Simulation summary

MACE-MPA-0 (machine-learned potential) predicts that GeO3Sn in R-3c, No. 167 has a lowest optical phonon frequency at Γ (imaginary shown as negative) of -154.4 cm⁻¹.
HSEsol predicts that O4SnV in I41md, No. 109 (remark: doubtful: the cell and its end members may not have kept one structure) has a SnO2–VO2 mixing energy (P42/mnm endmembers as reference) of 12.43 meV/atom.
WC gives IrNi in Pm-3m, No. 221 (constrained to the IrAl lattice) a net spin moment of 0.0 μB per atom.
PET-OMat-S (machine-learned potential) gives SSe2Sr3 in Immm, No. 71 a formation energy of -2.1 eV per atom.
OFR2 predicts that FeC2N2S2 in C2/m (remark: not the ground state; doubtful: it includes the strain energy of another functional's geometry) has a formation energy of 0.1 eV per atom.
DFT (PBEsol) predicts that AgAlCdS3 in Cm, No. 8 has a bulk modulus of 68 GPa.
optB86b-vdW predicts that 6H-PbI2 in P3m1 has a calculated band gap of 2.2 eV. In experiments on PbI2 (P-3m1), the band gap is 2.4 eV (approximate).
DFT-LDA gives Ba5S6Sn in C2/m, No. 12 (remark: doubtful) an average electron effective mass of 0.46 mₑ.
r2SCAN meta-GGA gives CdHgC4N4Se2S2 in C2 a mean high-frequency relative permittivity of 3.491 and a static refractive index n(0) averaged over directions of 1.869.
PET-OMat-S (machine-learned potential) predicts that AsBaFe2Sb in I4mm, No. 107 has an elastic tensor component C44 of 34.03 GPa, a νH of 0.305, a polycrystalline longitudinal elastic wave velocity vl of 3.552 km/s, a transverse acoustic velocity vT in polycrystalline form of 1.881 km/s and a ΘD (elastic) of 222.7 K.
r2SCAN meta-GGA gives Ac3H3Li2NaSb3 in R3, No. 146 a bulk modulus of 53 GPa.
rSCAN gives Al2AsGaP2 in I-4m2, No. 119 (+4.5% strain along [110], no Poisson relaxation) an energy difference ΔE with respect to the unstrained lattice of 17.13 meV/atom and a σ (uniaxial, tension positive) of 5.728 GPa.
optB88-vdW gives CuInSnS4 in I-4 a reciprocal of the direction-averaged inverse hole effective mass of 0.315 mₑ, a polycrystalline shear modulus in the Voigt-Reuss-Hill approximation of 9.06 GPa, a modulus of elasticity (Hill average) of 25.04 GPa, an elastic tensor component C11 of 42.42 GPa and an elastic tensor component C12 of 30.20 GPa.
r2SCAN meta-GGA gives Rh in P63/mmc, No. 194 a near-Fermi-level density of states (DOS, window half-width ≈ 0.2 eV) of 1.440 states/eV per atom, a mean Fermi velocity ⟨vF⟩ of 4.296 10⁵ m/s, an isotropically averaged Drude plasma energy of 8.292 eV, an ωp (basal plane) of 8.211 eV, an ωp ∥ c of 8.450 eV and a ρ × λ (directional average) of 4.005 10⁻¹⁶ Ω m². In the lab, Rh (Fm-3m) shows a plasma energy of 4.16 eV (from infrared Drude fit, optical) and a product of resistivity and mean free path of 4.5 10⁻¹⁶ Ω m² (film, by Fuchs' model, Fuchs-Sondheimer fit of resistivity against thickness).
DFT-LDA predicts that ordered Sn0.75Ge0.25Se in Cm, No. 8 has a volume of 29 Å³ per atom.
r2SCAN meta-GGA gives AgGaPdPt in I4/mmm, No. 139 (-1% (001) biaxial strain) a lowest optical phonon frequency at Γ (imaginary shown as negative) of 78.36 cm⁻¹.
HSE12s predicts that wolframite-type NiMoO4 in P2/c (-2% biaxial strain in the (010) plane) (remark: not the ground state) has a volume of 10 Å³ per atom.
HSE03 gives MoPt4 in I4/m, No. 87 a near-Fermi-level density of states (DOS, window half-width ≈ 0.4 eV) of 0.720 states/eV per atom.
HISS+SOC gives BaSrCa2Ni4Si4 in I4mm a near-Fermi-level density of states (DOS, window half-width ≈ 0.4 eV) of 0.474 states/eV per atom.
r2SCAN+rVV10 predicts that beta-BFe in Pnma, No. 62 has a net spin moment of 1.0 μB per atom. Experiment gives it a saturation moment per atom of 0.55 μB (beta-BFe type, 4 K, magnetometry).
HSE06 hybrid DFT gives CoO6Sn2Zn in R3, No. 146 a formation energy of -1.6 eV per atom.
r2SCAN meta-GGA gives AgSr2Zn in Amm2, No. 38 a calculated band gap of 0.0 eV.
SevenNet-l3i5 (machine-learned potential) gives AuBi2Ga in R3m, No. 160 a volume of 33 Å³ per atom.
DFT (PBEsol) predicts that Br3ClGeK2 in Immm, No. 71 (constrained to the Rb2GeClBr3 lattice) (remark: without LO-TO splitting) has a highest Γ-point phonon frequency of 122 cm⁻¹.
HISS+SOC predicts that Ge5SSeTe3 in Cm (+1% biaxial strain in the (001) plane) has a volume of 26 Å³ per atom.
r2SCAN meta-GGA gives Pt6CdAg3 in Pm (+1.5% biaxial strain in the (010) plane) a near-Fermi-level density of states (DOS, window half-width ≈ 0.2 eV) of 0.560 states/eV per atom and a mean in-plane stress σ∥ (positive = tensile) of 4.579 GPa.
DFT (PBEsol) gives MoNTa in P4/nmm, No. 129 a volume of 12 Å³ per atom. Experiment gives it a volume of 12.34 Å³/atom (diffraction).
r2SCAN meta-GGA predicts that Co2Ni2Ru in R-3m, No. 166 (+1.6% (0001) biaxial strain) has a strain component in the direction normal to (0001) of -0.980 %.
DFT (PBEsol) gives ordered HgSe0.375Te0.625 in P3m1, No. 156 a polycrystalline shear modulus in the Voigt-Reuss-Hill approximation of 13.25 GPa, a modulus of elasticity (Hill average) of 36.15 GPa, an elastic tensor component C11 of 62.62 GPa, an elastic tensor component C12 of 38.60 GPa, an elastic tensor component C13 of 30.26 GPa and an elastic tensor component C33 of 75.13 GPa.
DFT (PBEsol) gives Cu2In in Cmcm, No. 63 (pressure: 4 GPa) a volume of 14 Å³ per atom.
rVV10 predicts that Sn2Te6Zr in P-31m, No. 162 has a volume of 33 Å³ per atom.
DFT (PBEsol) predicts that CaHP in Pnma, No. 62 (remark: doubtful) has a low-frequency dielectric constant of 15.